DFT results

[BLYP] C15 LuFe2: spin moment of Lu = 0.24 μB, spin moment of Fe = 1.85 μB [observed: ordered moment 1.69 μB (polycrystal, for Fe, 4.2 K, 57Fe spin-echo NMR)]